Relaxed structures from a DFT study of interstitial Fe in Ge (Fd-3m)

They can include metastable forms and reference structures, such as a clean host or a free molecule. Learned potentials proposed many of the starting structures, and made any amorphous part.

A periodic cell (FeGe54, charge -1, atomic moments summing to 1.5 μB), relaxed in r2SCAN with forces of up to 0.26 eV/Å left:
55
Lattice="8.5147 -8.5147 0 8.5147 0 8.5147 0 -8.5147 8.5147" pbc="T T T"
Ge 7.802 -6.383 2.121
Ge 4.97 -3.548 2.119
Ge 2.126 -0.711 2.135
Ge 6.382 -7.81 3.549
Ge 3.544 -4.971 3.547
Ge 9.218 -10.649 3.565
Ge 10.623 -6.364 4.943
Ge 4.988 -0.718 4.943
Ge 7.804 -9.222 4.964
Ge 4.966 -6.386 4.959
Ge 2.134 -3.547 4.963
Ge 7.807 -3.542 4.956
Ge 9.225 -13.484 6.39
Ge 6.381 -10.645 6.39
Ge 12.069 -10.639 6.382
Ge 3.543 -7.81 6.387
Ge 9.225 -7.802 6.385
Ge 6.386 -4.966 6.385
Ge 7.81 -12.058 7.789
Ge 4.965 -9.226 7.799
Ge 10.651 -9.217 7.788
Ge 2.128 -6.387 7.8
Ge 7.805 -6.385 7.797
Ge 13.503 -6.367 7.78
Ge 4.968 -3.547 7.796
Ge 10.616 -3.518 7.831
Ge 7.834 -0.738 7.832
Ge 9.23 -16.317 9.242
Ge 6.392 -13.474 9.219
Ge 12.051 -13.476 9.221
Ge 14.894 -10.659 9.241
Ge 3.55 -10.636 9.242
Ge 9.226 -10.642 9.211
Ge 6.391 -7.819 9.22
Ge 12.074 -7.797 9.207
Ge 9.211 -4.975 9.24
Ge 10.643 -12.052 10.621
Ge 7.816 -9.225 10.62
Ge 13.477 -9.226 10.63
Ge 4.971 -6.383 10.606
Ge 10.646 -6.392 10.627
Ge 7.796 -3.558 10.656
Ge 9.219 -13.466 12.048
Ge 6.398 -10.643 12.049
Ge 12.065 -16.31 12.061
Ge 14.884 -13.507 12.087
Ge 12.054 -10.646 12.06
Ge 9.228 -7.82 12.057
Fe 13.472 -14.907 13.548
Ge 13.465 -12.051 13.478
Ge 10.642 -9.231 13.472
Ge 7.827 -6.406 13.476
Ge 14.932 -16.364 14.945
Ge 12.014 -13.457 14.946
Ge 9.221 -10.648 14.903

A periodic cell (FeGe54, charge +4), relaxed in HSE06 with forces of up to 0.12 eV/Å left:
55
Lattice="8.5147 -8.5147 0 8.5147 0 8.5147 0 -8.5147 8.5147" pbc="T T T"
Ge 7.792 -6.392 2.139
Ge 4.962 -3.557 2.139
Ge 2.073 -0.764 2.078
Ge 6.381 -7.803 3.538
Ge 3.553 -4.969 3.537
Ge 9.224 -10.644 3.573
Ge 7.794 -9.218 4.976
Ge 4.968 -6.385 4.976
Ge 10.628 -6.402 4.977
Ge 2.139 -3.557 4.975
Ge 7.791 -3.557 4.982
Ge 4.953 -0.712 4.98
Ge 9.23 -13.462 6.399
Ge 6.405 -10.645 6.398
Ge 12.041 -10.643 6.397
Ge 3.558 -7.799 6.374
Ge 9.217 -7.828 6.399
Ge 6.377 -4.973 6.376
Ge 7.819 -12.051 7.828
Ge 4.969 -9.215 7.81
Ge 10.63 -9.236 7.829
Ge 2.144 -6.386 7.808
Ge 7.79 -6.39 7.808
Ge 13.481 -6.388 7.806
Ge 4.963 -3.558 7.808
Ge 10.593 -3.504 7.858
Ge 7.854 -0.757 7.857
Ge 9.224 -16.287 9.204
Ge 6.399 -13.467 9.203
Ge 12.05 -13.469 9.227
Ge 3.577 -10.645 9.204
Ge 9.224 -10.644 9.23
Ge 14.868 -10.642 9.203
Ge 6.397 -7.819 9.228
Ge 12.049 -7.819 9.205
Ge 9.223 -5.003 9.206
Ge 7.86 -3.493 10.59
Ge 10.638 -12.059 10.654
Ge 7.812 -9.228 10.653
Ge 13.486 -9.216 10.654
Ge 4.966 -6.387 10.661
Ge 10.657 -6.381 10.654
Ge 12.001 -16.376 11.988
Ge 9.221 -13.469 12.034
Ge 14.963 -13.424 11.987
Ge 6.396 -10.639 12.034
Ge 12.053 -10.647 12.036
Ge 9.227 -7.817 12.036
Fe 13.482 -14.904 13.525
Ge 13.494 -12.061 13.495
Ge 10.657 -9.216 13.498
Ge 7.819 -6.372 13.491
Ge 14.965 -16.378 14.924
Ge 11.997 -13.424 14.923
Ge 9.224 -10.644 14.854

A periodic cell (FeGe54, charge -2), relaxed in HSE06 with forces of up to 0.13 eV/Å left:
55
Lattice="8.5147 -8.5147 0 8.5147 0 8.5147 0 -8.5147 8.5147" pbc="T T T"
Ge 4.973 -3.597 2.049
Ge 7.818 -6.363 2.114
Ge 2.21 -0.518 2.327
Ge 9.213 -10.642 3.498
Ge 6.408 -7.829 3.525
Ge 3.556 -4.98 3.527
Ge 5.099 -0.927 4.847
Ge 4.986 -6.407 4.939
Ge 2.123 -3.548 4.927
Ge 7.819 -9.241 4.964
Ge 7.883 -3.594 4.961
Ge 10.756 -6.226 5.07
Ge 9.256 -13.536 6.345
Ge 6.365 -10.717 6.322
Ge 12.112 -10.682 6.345
Ge 9.305 -7.786 6.312
Ge 3.56 -7.828 6.377
Ge 6.41 -4.983 6.378
Ge 7.811 -12.112 7.741
Ge 10.699 -9.227 7.737
Ge 7.878 -6.402 7.747
Ge 13.316 -6.204 7.692
Ge 4.979 -9.293 7.751
Ge 2.127 -6.42 7.804
Ge 4.999 -3.553 7.804
Ge 7.594 -0.503 7.773
Ge 10.357 -3.252 8.076
Ge 9.295 -10.708 9.141
Ge 6.472 -7.892 9.1
Ge 12.13 -7.79 9.144
Ge 6.371 -13.534 9.152
Ge 12.107 -13.532 9.193
Ge 9.218 -16.342 9.261
Ge 14.927 -10.647 9.258
Ge 9.101 -4.962 9.345
Ge 3.542 -10.506 9.359
Ge 5.064 -6.484 10.484
Ge 10.691 -12.107 10.612
Ge 7.876 -9.298 10.564
Ge 13.464 -9.243 10.626
Ge 10.695 -6.399 10.559
Ge 7.617 -3.646 10.829
Ge 6.496 -10.811 11.962
Ge 9.38 -7.913 11.967
Ge 9.289 -13.515 12.076
Ge 12.102 -10.71 12.078
Ge 12.392 -16.186 12.26
Ge 14.754 -13.81 12.258
Ge 8.005 -6.516 13.367
Ge 10.69 -9.302 13.473
Ge 13.342 -12.175 13.582
Fe 13.099 -14.527 13.896
Ge 14.752 -16.19 14.602
Ge 9.058 -10.476 14.925
Ge 11.722 -13.137 15.201

A periodic cell (FeGe54, charge -2), relaxed in HSE06 with forces of up to 0.23 eV/Å left:
55
Lattice="8.5147 -8.5147 0 8.5147 0 8.5147 0 -8.5147 8.5147" pbc="T T T"
Ge 7.815 -6.385 2.11
Ge 4.979 -3.543 2.11
Ge 2.119 -0.723 2.126
Ge 6.39 -7.811 3.546
Ge 3.551 -4.968 3.542
Ge 9.218 -10.648 3.58
Ge 7.811 -3.531 4.948
Ge 7.794 -9.231 4.983
Ge 4.975 -6.384 4.955
Ge 10.62 -6.356 4.963
Ge 2.135 -3.551 4.97
Ge 4.989 -0.693 4.954
Ge 9.21 -13.495 6.388
Ge 6.361 -10.666 6.397
Ge 12.076 -10.635 6.388
Ge 3.547 -7.806 6.388
Ge 9.225 -7.806 6.398
Ge 6.395 -4.961 6.39
Ge 7.799 -12.072 7.797
Ge 4.967 -9.221 7.807
Ge 10.658 -9.219 7.795
Ge 2.128 -6.383 7.799
Ge 7.811 -6.385 7.802
Ge 13.52 -6.413 7.763
Ge 4.97 -3.542 7.795
Ge 10.621 -3.506 7.812
Ge 7.853 -0.759 7.817
Ge 9.232 -16.328 9.237
Ge 6.375 -13.504 9.221
Ge 12.058 -13.477 9.226
Ge 14.906 -10.656 9.241
Ge 3.548 -10.638 9.246
Ge 9.221 -10.648 9.215
Ge 6.386 -7.803 9.238
Ge 12.087 -7.807 9.219
Ge 9.226 -4.965 9.235
Ge 10.643 -12.055 10.624
Ge 7.814 -9.223 10.622
Ge 13.479 -9.239 10.64
Ge 4.959 -6.379 10.618
Ge 10.655 -6.393 10.623
Ge 7.815 -3.544 10.643
Ge 12.024 -16.326 12.07
Ge 9.218 -13.471 12.062
Ge 14.901 -13.455 12.066
Ge 12.05 -10.654 12.076
Ge 6.387 -10.634 12.064
Ge 9.221 -7.807 12.059
Fe 13.423 -14.831 13.394
Ge 13.439 -12.068 13.492
Ge 10.64 -9.219 13.469
Ge 7.804 -6.398 13.464
Ge 14.951 -16.36 14.94
Ge 9.232 -10.645 14.911
Ge 12.025 -13.506 14.988

A periodic cell (FeGe54, charge -4), relaxed in HSE06:
55
Lattice="8.5147 -8.5147 0 8.5147 0 8.5147 0 -8.5147 8.5147" pbc="T T T"
Ge 7.8 -6.405 2.093
Ge 4.966 -3.549 2.112
Ge 2.106 -0.718 2.101
Ge 9.228 -10.628 3.587
Ge 6.407 -7.801 3.579
Ge 3.548 -4.969 3.568
Ge 7.946 -9.084 5.036
Ge 4.96 -6.403 4.993
Ge 2.114 -3.561 4.998
Ge 7.79 -3.547 4.96
Ge 4.964 -0.726 4.966
Ge 9.577 -7.453 6.102
Ge 9.182 -13.537 6.399
Ge 12.062 -10.637 6.402
Ge 6.473 -10.549 6.365
Ge 3.497 -7.851 6.393
Ge 6.399 -4.972 6.398
Ge 10.63 -9.095 7.675
Ge 7.934 -6.404 7.682
Ge 7.846 -12.01 7.794
Ge 5.016 -9.181 7.801
Ge 2.039 -6.484 7.829
Ge 13.483 -6.395 7.792
Ge 4.948 -3.573 7.775
Ge 10.629 -3.544 7.796
Ge 7.45 -1.065 8.09
Ge 11.992 -13.55 9.125
Ge 9.081 -16.464 9.158
Ge 6.401 -13.471 9.197
Ge 3.554 -10.629 9.202
Ge 9.31 -10.535 9.158
Ge 12.064 -7.79 9.226
Ge 6.485 -7.714 9.167
Ge 9.239 -4.971 9.232
Ge 14.179 -11.374 10.007
Ge 10.598 -12.041 10.527
Ge 7.818 -9.208 10.605
Ge 4.993 -6.429 10.553
Ge 10.64 -6.395 10.648
Ge 13.415 -9.172 10.718
Ge 7.86 -3.625 10.732
Fe 12.775 -12.773 11.359
Ge 12.127 -16.375 11.989
Ge 9.17 -13.409 11.977
Ge 6.389 -10.637 12.06
Ge 9.21 -7.823 12.103
Ge 14.946 -13.508 12.18
Ge 12.032 -10.601 12.154
Ge 11.364 -14.175 12.708
Ge 10.541 -9.317 13.541
Ge 7.719 -6.497 13.55
Ge 13.55 -11.995 13.581
Ge 12.084 -13.455 14.936
Ge 14.914 -16.452 15.032
Ge 9.094 -10.628 15.026

A periodic cell (FeGe54, charge -4, net moment 2 μB), relaxed in HSE06:
55
Lattice="8.5147 -8.5147 0 8.5147 0 8.5147 0 -8.5147 8.5147" pbc="T T T"
Ge 7.794 -6.386 2.099
Ge 4.968 -3.548 2.114
Ge 2.124 -0.725 2.103
Ge 9.235 -10.646 3.58
Ge 6.389 -7.792 3.577
Ge 3.546 -4.969 3.565
Ge 7.939 -9.092 5.008
Ge 4.963 -6.385 4.999
Ge 2.13 -3.555 5.003
Ge 7.779 -3.538 4.977
Ge 4.973 -0.736 4.979
Ge 9.568 -7.46 6.091
Ge 6.454 -10.573 6.324
Ge 9.215 -13.525 6.421
Ge 12.066 -10.639 6.42
Ge 3.508 -7.815 6.418
Ge 6.393 -4.967 6.418
Ge 10.623 -9.098 7.673
Ge 7.928 -6.41 7.679
Ge 7.812 -12.022 7.773
Ge 5.006 -9.218 7.776
Ge 13.477 -6.393 7.774
Ge 4.938 -3.581 7.788
Ge 10.636 -3.55 7.776
Ge 2.06 -6.458 7.87
Ge 7.461 -1.057 8.102
Ge 9.249 -10.525 9.129
Ge 6.497 -7.78 9.136
Ge 9.09 -16.455 9.185
Ge 6.384 -13.478 9.192
Ge 12.018 -13.526 9.206
Ge 3.55 -10.646 9.195
Ge 12.056 -7.781 9.215
Ge 9.249 -4.979 9.217
Ge 14.231 -11.321 9.985
Ge 10.521 -11.958 10.581
Ge 7.815 -9.213 10.604
Ge 5.068 -6.509 10.593
Ge 10.639 -6.395 10.64
Ge 13.409 -9.141 10.694
Ge 7.89 -3.632 10.702
Fe 12.772 -12.773 11.356
Ge 12.133 -16.405 12.015
Ge 9.139 -13.4 12.007
Ge 15.022 -13.59 12.127
Ge 6.39 -10.637 12.068
Ge 11.96 -10.524 12.115
Ge 9.213 -7.819 12.104
Ge 11.312 -14.226 12.725
Ge 13.526 -12.021 13.503
Ge 10.531 -9.252 13.572
Ge 7.778 -6.508 13.579
Ge 12.09 -13.451 14.921
Ge 14.92 -16.449 15.036
Ge 9.101 -10.622 15.03

A periodic cell (FeGe54, charge -3, net moment 3 μB), relaxed in HSE06 with forces of up to 0.21 eV/Å left:
55
Lattice="8.5147 -8.5147 0 8.5147 0 8.5147 0 -8.5147 8.5147" pbc="T T T"
Ge 4.933 -3.604 1.989
Ge 7.795 -6.397 2.061
Ge 2.145 -0.675 2.23
Ge 6.395 -7.825 3.517
Ge 3.55 -4.992 3.502
Ge 9.178 -10.674 3.571
Ge 4.96 -6.413 4.931
Ge 2.124 -3.589 4.943
Ge 7.757 -3.587 4.88
Ge 4.994 -0.756 4.903
Ge 7.812 -9.203 4.99
Ge 10.68 -6.16 5.124
Ge 9.262 -7.759 6.341
Ge 9.237 -13.569 6.363
Ge 12.078 -10.671 6.355
Ge 6.383 -10.606 6.398
Ge 3.544 -7.837 6.383
Ge 6.385 -4.996 6.38
Ge 13.584 -6.479 7.529
Ge 7.785 -12.125 7.732
Ge 10.651 -9.226 7.747
Ge 4.947 -9.251 7.822
Ge 2.126 -6.433 7.819
Ge 7.818 -6.411 7.799
Ge 4.956 -3.579 7.8
Ge 10.536 -3.512 7.818
Ge 7.86 -0.87 7.851
Ge 6.334 -13.578 9.11
Ge 9.224 -10.696 9.142
Ge 12.139 -7.759 9.073
Ge 12.069 -13.53 9.243
Ge 6.358 -7.824 9.207
Ge 9.231 -16.385 9.26
Ge 14.881 -10.729 9.303
Ge 3.448 -10.614 9.26
Ge 9.173 -4.956 9.274
Ge 10.682 -6.416 10.536
Ge 10.615 -12.089 10.621
Ge 7.81 -9.274 10.575
Ge 13.453 -9.189 10.56
Ge 4.957 -6.454 10.652
Ge 7.685 -3.686 10.799
Ge 9.2 -13.545 12.045
Ge 6.341 -10.713 11.963
Ge 12.002 -10.563 11.983
Ge 9.306 -7.886 11.976
Ge 12.01 -16.263 12.2
Ge 14.837 -13.711 12.259
Ge 13.511 -11.824 13.335
Ge 7.928 -6.558 13.428
Ge 10.629 -9.258 13.46
Fe 12.985 -14.172 13.806
Ge 15.046 -16.533 14.887
Ge 9.179 -10.707 14.85
Ge 12.751 -12.617 15.637

A periodic cell (FeGe54, charge -1, net moment 1 μB), relaxed in HSE06 with forces of up to 0.14 eV/Å left:
55
Lattice="8.5147 -8.5147 0 8.5147 0 8.5147 0 -8.5147 8.5147" pbc="T T T"
Ge 7.784 -6.387 2.079
Ge 4.981 -3.585 2.088
Ge 2.125 -0.669 2.201
Ge 6.397 -7.814 3.54
Ge 3.558 -4.981 3.54
Ge 9.22 -10.648 3.592
Ge 7.835 -3.593 4.944
Ge 5.042 -0.801 4.916
Ge 7.808 -9.214 4.992
Ge 4.977 -6.399 4.956
Ge 10.622 -6.26 4.982
Ge 2.145 -3.567 4.97
Ge 9.234 -13.515 6.381
Ge 6.366 -10.667 6.384
Ge 12.096 -10.656 6.379
Ge 3.559 -7.823 6.389
Ge 9.263 -7.767 6.379
Ge 6.401 -4.982 6.389
Ge 13.488 -6.377 7.623
Ge 7.805 -12.086 7.776
Ge 4.973 -9.238 7.809
Ge 10.683 -9.208 7.768
Ge 2.137 -6.405 7.8
Ge 7.818 -6.394 7.807
Ge 4.982 -3.561 7.802
Ge 7.838 -0.752 7.799
Ge 10.498 -3.406 7.965
Ge 6.354 -13.53 9.148
Ge 9.231 -16.333 9.238
Ge 12.078 -13.503 9.217
Ge 9.253 -10.652 9.172
Ge 14.91 -10.658 9.244
Ge 6.413 -7.831 9.231
Ge 12.123 -7.765 9.152
Ge 3.553 -10.588 9.306
Ge 9.169 -4.979 9.308
Ge 10.655 -12.069 10.608
Ge 7.844 -9.261 10.62
Ge 13.485 -9.206 10.599
Ge 4.983 -6.41 10.607
Ge 10.677 -6.406 10.607
Ge 7.755 -3.56 10.72
Ge 9.213 -13.489 12.014
Ge 6.44 -10.718 12.032
Ge 12.074 -10.636 12.025
Ge 9.289 -7.858 12.041
Ge 12.142 -16.35 12.121
Ge 14.906 -13.575 12.134
Ge 7.882 -6.466 13.448
Fe 13.054 -14.513 13.504
Ge 13.391 -12.035 13.499
Ge 10.681 -9.257 13.463
Ge 14.956 -16.395 14.891
Ge 9.215 -10.643 14.885
Ge 11.893 -13.281 15.141

A periodic cell (FeGe54, charge +3, net moment 5 μB), relaxed in HSE06 with forces of up to 0.10 eV/Å left:
55
Lattice="8.5147 -8.5147 0 8.5147 0 8.5147 0 -8.5147 8.5147" pbc="T T T"
Ge 7.794 -6.382 2.135
Ge 4.971 -3.558 2.135
Ge 2.067 -0.771 2.089
Ge 6.382 -7.797 3.541
Ge 3.555 -4.971 3.54
Ge 9.218 -10.649 3.587
Ge 7.795 -9.209 4.967
Ge 4.968 -6.385 4.967
Ge 10.605 -6.381 4.969
Ge 2.144 -3.558 4.967
Ge 7.801 -3.551 4.965
Ge 4.971 -0.747 4.968
Ge 9.235 -13.464 6.397
Ge 6.405 -10.633 6.397
Ge 12.048 -10.646 6.396
Ge 3.552 -7.803 6.368
Ge 9.221 -7.82 6.396
Ge 6.384 -4.968 6.368
Ge 7.809 -12.059 7.812
Ge 4.964 -9.217 7.797
Ge 10.64 -9.228 7.812
Ge 2.137 -6.39 7.796
Ge 7.798 -6.382 7.793
Ge 13.483 -6.386 7.82
Ge 4.97 -3.554 7.793
Ge 10.58 -3.496 7.876
Ge 7.859 -0.773 7.877
Ge 9.229 -16.285 9.227
Ge 6.4 -13.467 9.218
Ge 12.047 -13.464 9.203
Ge 14.862 -10.654 9.234
Ge 3.582 -10.639 9.227
Ge 9.224 -10.643 9.216
Ge 6.404 -7.82 9.203
Ge 12.05 -7.818 9.216
Ge 9.215 -5.007 9.233
Ge 10.64 -12.058 10.638
Ge 7.81 -9.227 10.638
Ge 4.967 -6.386 10.591
Ge 7.848 -3.508 10.614
Ge 13.479 -9.209 10.65
Ge 10.659 -6.39 10.651
Ge 12.023 -16.359 11.987
Ge 9.218 -13.462 12.04
Ge 14.927 -13.456 12.02
Ge 6.405 -10.648 12.04
Ge 12.046 -10.635 12.038
Ge 9.233 -7.823 12.039
Ge 13.479 -12.016 13.486
Ge 10.648 -9.221 13.482
Ge 7.851 -6.391 13.487
Fe 13.446 -14.937 13.554
Ge 14.988 -16.39 14.946
Ge 11.996 -13.393 14.945
Ge 9.224 -10.644 14.873

A periodic cell (FeGe54, charge +2, net moment 2 μB), relaxed in HSE06 with forces of up to 0.13 eV/Å left:
55
Lattice="8.5147 -8.5147 0 8.5147 0 8.5147 0 -8.5147 8.5147" pbc="T T T"
Ge 7.791 -6.382 2.123
Ge 4.969 -3.562 2.121
Ge 2.113 -0.721 2.143
Ge 6.382 -7.801 3.538
Ge 3.552 -4.971 3.537
Ge 9.222 -10.647 3.567
Ge 7.797 -9.218 4.96
Ge 4.967 -6.386 4.958
Ge 10.601 -6.351 4.976
Ge 2.136 -3.557 4.96
Ge 7.808 -3.545 4.969
Ge 4.997 -0.758 4.969
Ge 9.231 -13.473 6.386
Ge 6.396 -10.639 6.385
Ge 12.052 -10.65 6.384
Ge 3.55 -7.804 6.369
Ge 9.219 -7.815 6.383
Ge 6.385 -4.968 6.367
Ge 7.809 -12.06 7.796
Ge 4.963 -9.222 7.788
Ge 10.641 -9.227 7.796
Ge 2.133 -6.392 7.789
Ge 7.801 -6.383 7.786
Ge 13.478 -6.382 7.774
Ge 4.97 -3.553 7.787
Ge 10.582 -3.488 7.909
Ge 7.855 -0.763 7.905
Ge 9.246 -16.291 9.242
Ge 6.387 -13.481 9.192
Ge 12.051 -13.471 9.2
Ge 14.869 -10.669 9.242
Ge 3.575 -10.617 9.244
Ge 9.226 -10.644 9.209
Ge 6.399 -7.818 9.198
Ge 12.062 -7.806 9.193
Ge 9.199 -4.998 9.241
Ge 10.641 -12.059 10.625
Ge 7.81 -9.228 10.624
Ge 13.479 -9.211 10.637
Ge 4.967 -6.389 10.59
Ge 10.658 -6.39 10.636
Ge 7.813 -3.54 10.654
Ge 9.211 -13.461 12.029
Ge 6.408 -10.66 12.026
Ge 12.045 -10.631 12.03
Ge 9.242 -7.827 12.029
Ge 12.068 -16.316 12.051
Ge 14.895 -13.494 12.055
Ge 13.453 -12.022 13.487
Ge 10.643 -9.228 13.485
Ge 7.853 -6.419 13.486
Fe 13.477 -14.903 13.665
Ge 15.005 -16.428 14.913
Ge 11.953 -13.367 14.923
Ge 9.221 -10.64 14.895

A periodic cell (FeGe54, charge +2, net moment 4 μB), relaxed in HSE06 with forces of up to 0.23 eV/Å left:
55
Lattice="8.5147 -8.5147 0 8.5147 0 8.5147 0 -8.5147 8.5147" pbc="T T T"
Ge 7.797 -6.386 2.125
Ge 4.966 -3.555 2.124
Ge 2.077 -0.759 2.097
Ge 6.384 -7.802 3.547
Ge 3.551 -4.969 3.547
Ge 9.22 -10.648 3.592
Ge 4.967 -6.386 4.948
Ge 7.795 -9.214 4.957
Ge 10.604 -6.382 4.964
Ge 2.139 -3.558 4.957
Ge 7.799 -3.553 4.96
Ge 4.969 -0.749 4.961
Ge 9.232 -13.466 6.405
Ge 6.402 -10.638 6.405
Ge 12.046 -10.647 6.404
Ge 3.553 -7.801 6.375
Ge 9.219 -7.822 6.405
Ge 6.381 -4.971 6.375
Ge 7.812 -12.057 7.801
Ge 4.965 -9.216 7.781
Ge 10.633 -9.234 7.803
Ge 2.139 -6.39 7.782
Ge 7.796 -6.383 7.781
Ge 13.479 -6.389 7.831
Ge 4.97 -3.556 7.78
Ge 10.581 -3.49 7.878
Ge 7.862 -0.771 7.878
Ge 9.237 -16.283 9.234
Ge 6.401 -13.466 9.225
Ge 12.049 -13.467 9.209
Ge 14.864 -10.659 9.237
Ge 3.583 -10.629 9.235
Ge 9.223 -10.646 9.233
Ge 6.401 -7.819 9.209
Ge 12.044 -7.824 9.226
Ge 9.209 -5.004 9.237
Ge 10.644 -12.062 10.626
Ge 7.807 -9.225 10.626
Ge 13.482 -9.216 10.639
Ge 4.968 -6.386 10.576
Ge 10.653 -6.387 10.64
Ge 7.845 -3.51 10.614
Ge 12.039 -16.344 11.997
Ge 9.219 -13.463 12.045
Ge 14.92 -13.464 12.02
Ge 6.404 -10.649 12.044
Ge 12.045 -10.636 12.044
Ge 9.233 -7.823 12.044
Ge 13.479 -12.017 13.472
Ge 10.65 -9.22 13.473
Ge 7.852 -6.39 13.474
Fe 13.464 -14.917 13.615
Ge 14.988 -16.395 14.944
Ge 11.991 -13.391 14.945
Ge 9.225 -10.642 14.876

A periodic cell (FeGe54, charge +4, net moment 4 μB), relaxed in HSE06 with forces of up to 0.12 eV/Å left:
55
Lattice="8.5147 -8.5147 0 8.5147 0 8.5147 0 -8.5147 8.5147" pbc="T T T"
Ge 7.793 -6.384 2.139
Ge 4.969 -3.56 2.139
Ge 2.074 -0.764 2.107
Ge 6.381 -7.797 3.533
Ge 3.555 -4.971 3.533
Ge 9.219 -10.649 3.578
Ge 7.795 -9.21 4.973
Ge 4.968 -6.385 4.977
Ge 10.602 -6.37 4.975
Ge 2.142 -3.558 4.973
Ge 7.803 -3.549 4.977
Ge 4.982 -0.752 4.974
Ge 9.234 -13.467 6.388
Ge 6.402 -10.633 6.388
Ge 12.049 -10.647 6.387
Ge 3.55 -7.804 6.36
Ge 9.22 -7.817 6.388
Ge 6.385 -4.966 6.361
Ge 7.809 -12.059 7.814
Ge 4.961 -9.218 7.802
Ge 10.639 -9.228 7.817
Ge 2.136 -6.393 7.802
Ge 7.799 -6.379 7.8
Ge 13.482 -6.387 7.816
Ge 4.973 -3.553 7.801
Ge 10.575 -3.489 7.896
Ge 7.866 -0.78 7.897
Ge 9.233 -16.285 9.223
Ge 6.399 -13.469 9.206
Ge 12.046 -13.463 9.191
Ge 14.864 -10.659 9.23
Ge 3.582 -10.634 9.223
Ge 9.224 -10.644 9.206
Ge 6.404 -7.822 9.191
Ge 12.051 -7.817 9.206
Ge 9.21 -5.005 9.23
Ge 10.64 -12.057 10.64
Ge 7.811 -9.228 10.64
Ge 4.968 -6.385 10.593
Ge 7.842 -3.513 10.632
Ge 13.481 -9.209 10.655
Ge 10.659 -6.387 10.655
Ge 12.034 -16.349 11.987
Ge 9.213 -13.457 12.027
Ge 14.918 -13.464 12.019
Ge 6.41 -10.655 12.026
Ge 12.04 -10.629 12.026
Ge 9.239 -7.828 12.027
Ge 13.47 -12.012 13.489
Ge 10.646 -9.223 13.493
Ge 7.854 -6.401 13.491
Fe 13.447 -14.936 13.58
Ge 15 -16.404 14.936
Ge 11.983 -13.38 14.934
Ge 9.224 -10.644 14.872

A periodic cell (FeGe54, charge +3, net moment 3 μB), relaxed in HSE06 with forces of up to 0.14 eV/Å left:
55
Lattice="8.5147 -8.5147 0 8.5147 0 8.5147 0 -8.5147 8.5147" pbc="T T T"
Ge 7.798 -6.389 2.136
Ge 4.963 -3.555 2.136
Ge 2.075 -0.762 2.108
Ge 6.383 -7.8 3.542
Ge 3.553 -4.97 3.542
Ge 9.214 -10.654 3.581
Ge 7.797 -9.213 4.963
Ge 4.967 -6.386 4.958
Ge 10.612 -6.37 4.975
Ge 2.14 -3.556 4.964
Ge 7.8 -3.553 4.967
Ge 4.982 -0.741 4.973
Ge 9.234 -13.464 6.396
Ge 6.406 -10.635 6.395
Ge 12.047 -10.643 6.391
Ge 3.553 -7.801 6.365
Ge 9.224 -7.82 6.392
Ge 6.382 -4.971 6.363
Ge 7.814 -12.055 7.808
Ge 4.962 -9.217 7.787
Ge 10.636 -9.232 7.81
Ge 2.138 -6.392 7.787
Ge 7.799 -6.379 7.783
Ge 13.48 -6.388 7.845
Ge 4.974 -3.553 7.783
Ge 10.572 -3.489 7.898
Ge 7.865 -0.782 7.899
Ge 9.238 -16.284 9.225
Ge 6.405 -13.463 9.22
Ge 12.046 -13.461 9.192
Ge 14.862 -10.665 9.234
Ge 3.584 -10.629 9.225
Ge 9.224 -10.644 9.224
Ge 6.406 -7.822 9.192
Ge 12.044 -7.823 9.222
Ge 9.203 -5.006 9.233
Ge 10.646 -12.058 10.63
Ge 7.81 -9.222 10.63
Ge 13.486 -9.215 10.65
Ge 4.968 -6.385 10.569
Ge 7.831 -3.525 10.635
Ge 10.653 -6.382 10.651
Ge 12.044 -16.339 11.978
Ge 9.22 -13.46 12.03
Ge 14.901 -13.481 12.032
Ge 6.408 -10.648 12.03
Ge 12.043 -10.63 12.034
Ge 9.236 -7.824 12.035
Ge 13.47 -12.012 13.485
Ge 10.649 -9.219 13.483
Ge 7.854 -6.4 13.489
Fe 13.44 -14.943 13.604
Ge 14.994 -16.39 14.942
Ge 11.998 -13.384 14.94
Ge 9.224 -10.644 14.864

A periodic cell (FeGe54, charge +1, net moment 3 μB), relaxed in DD-RSH-CAM:
55
Lattice="8.5147 -8.5147 0 8.5147 0 8.5147 0 -8.5147 8.5147" pbc="T T T"
Ge 7.794 -6.377 2.123
Ge 4.975 -3.558 2.123
Ge 2.099 -0.737 2.111
Ge 6.383 -7.802 3.546
Ge 3.551 -4.97 3.546
Ge 9.222 -10.647 3.576
Ge 7.797 -9.218 4.958
Ge 4.967 -6.386 4.953
Ge 10.609 -6.365 4.97
Ge 2.137 -3.556 4.959
Ge 7.806 -3.546 4.959
Ge 4.985 -0.745 4.967
Ge 9.229 -13.471 6.395
Ge 6.397 -10.641 6.395
Ge 12.052 -10.646 6.394
Ge 3.55 -7.804 6.377
Ge 9.221 -7.816 6.393
Ge 6.386 -4.967 6.376
Ge 7.809 -12.059 7.796
Ge 4.966 -9.221 7.785
Ge 10.64 -9.227 7.796
Ge 2.134 -6.388 7.785
Ge 7.8 -6.387 7.783
Ge 13.481 -6.385 7.784
Ge 4.966 -3.554 7.783
Ge 10.59 -3.496 7.885
Ge 7.854 -0.762 7.884
Ge 9.238 -16.288 9.244
Ge 6.39 -13.477 9.209
Ge 12.05 -13.469 9.209
Ge 14.867 -10.661 9.244
Ge 3.579 -10.627 9.245
Ge 9.225 -10.643 9.222
Ge 6.399 -7.818 9.209
Ge 12.059 -7.81 9.211
Ge 9.209 -5.001 9.244
Ge 10.641 -12.059 10.626
Ge 7.809 -9.226 10.626
Ge 13.473 -9.214 10.639
Ge 4.967 -6.387 10.577
Ge 10.654 -6.396 10.638
Ge 7.828 -3.526 10.624
Ge 12.044 -16.338 12.029
Ge 9.22 -13.465 12.049
Ge 14.916 -13.47 12.035
Ge 6.402 -10.647 12.049
Ge 12.049 -10.64 12.051
Ge 9.23 -7.821 12.051
Fe 13.473 -14.908 13.541
Ge 13.466 -12.03 13.483
Ge 10.643 -9.227 13.476
Ge 7.841 -6.406 13.485
Ge 9.223 -10.643 14.901
Ge 14.988 -16.408 14.952
Ge 11.975 -13.39 14.954
